Simulation summary

1. ordered In$_{0.75}$Ga$_{0.25}$Se (#187), substitutional sulfur impurity at the selenium site (SSe) (site 1 of 4), 1 of 24 replaced: GW (G0W0@r²SCAN) calculated widest band gap in the vicinity of the Fermi level 1.446 eV, calculated occupied-unoccupied gap 1.446 eV
2. ordered K$_{0.5}$Na$_{0.5}$TlBr$_{2}$ (#10), substitutional lead impurity at the thallium site (PbTl) (site 1 of 2), 1 of 8 replaced: HSE06 calculated widest band gap in the vicinity of the Fermi level 2.057 eV, calculated occupied-unoccupied gap 1.049 eV, net spin magnetic moment per cell 1 μ_B, highest spin magnetic moment among all atomic sites 0.278 μ_B
3. ordered Sc$_{0.75}$Al$_{0.25}$N (#47), substitutional lead impurity at the scandium site (PbSc) (site 2 of 2), 1 of 12 replaced: TM calculated widest band gap in the vicinity of the Fermi level 0.708 eV, calculated occupied-unoccupied gap 0.000 eV
4. Zn$_{2}$HgSSe$_{2}$ (#156), neutral antisite mercury on the zinc sublattice (HgZn) (next to 3 S and 1 Se), 24-atom supercell: HSE06 calculated widest band gap in the vicinity of the Fermi level 0.894 eV, calculated occupied-unoccupied gap 0.894 eV
5. tetragonal TiPbO$_{3}$ (#99): r2SCAN calculated widest band gap in the vicinity of the Fermi level 2.122 eV, calculated occupied-unoccupied gap 2.122 eV
6. ZnLa$_{2}$O$_{4}$ (#2): HSE06 calculated widest band gap in the vicinity of the Fermi level 4.637 eV, calculated occupied-unoccupied gap 4.637 eV
7. ordered In$_{0.5}$Al$_{0.5}$N (#25), substitutional silicon impurity at the indium site (SiIn) (site 1 of 2), 1 of 12 replaced: HSE06 calculated widest band gap in the vicinity of the Fermi level 1.997 eV, calculated occupied-unoccupied gap 0.000 eV; vs experiment: In0.5Al0.5N (alloy, wurtzite, P63mc): optical gap 2.56 eV (film, sputtered on sapphire, degenerate n-type 10^20-10^21 cm-3, Burstein-Moss shifted)
8. AlK$_{2}$H$_{5}$ (#123), neutral copper interstitial defect (Cu$_\text{i}$), 32-atom supercell: HSE06 calculated widest band gap in the vicinity of the Fermi level 1.637 eV, calculated occupied-unoccupied gap 0.356 eV, net spin magnetic moment per cell 1 μ_B, highest spin magnetic moment among all atomic sites 0.032 μ_B
9. Al$_{2}$Fe$_{3}$Si$_{3}$ (#2): B3PW91 calculated widest band gap in the vicinity of the Fermi level 1.319 eV, calculated occupied-unoccupied gap 1.319 eV; vs experiment: band gap 0.18 eV (polycrystal, Arrhenius plot of resistivity)
10. hexagonal perovskite Ta$_{4}$Ba$_{5}$O$_{15}$: DD-RSH-CAM calculated widest band gap in the vicinity of the Fermi level 5.592 eV, calculated occupied-unoccupied gap 5.592 eV; vs experiment: optical gap 3.97 eV (hexagonal layered perovskite, powder, 298 K, UV-vis diffuse reflectance)
11. AgAsO$_{3}$ (#148): r2SCAN calculated widest band gap in the vicinity of the Fermi level 1.019 eV, calculated occupied-unoccupied gap 1.019 eV
12. WMoS3Se (P-1), Ta substituting for Mo, 1 in 4: LDA calculated widest band gap in the vicinity of the Fermi level 0.444 eV, calculated occupied-unoccupied gap 0.000 eV
13. Al6As5Sb (R3), P substituting for Sb, 1 in 4: LDA calculated widest band gap in the vicinity of the Fermi level 1.396 eV, calculated occupied-unoccupied gap 1.396 eV
14. ZnMg$_{5}$O$_{6}$ (#164): HSE06 calculated widest band gap in the vicinity of the Fermi level 5.344 eV, calculated occupied-unoccupied gap 5.344 eV
15. ScYLi$_{2}$Se$_{4}$ (#10), neutral antisite lithium on the yttrium sublattice (LiY), 32-atom supercell: LDA calculated widest band gap in the vicinity of the Fermi level 1.305 eV, calculated occupied-unoccupied gap 0.000 eV
16. zircon-type LuVO4 (I41/amd), Ni substituting for V, 1 in 6: HSE06 (remark: doubtful) calculated widest band gap in the vicinity of the Fermi level 0.894 eV; vs experiment: undoped LuVO4 (I41/amd): band gap 3.8 eV (single crystal)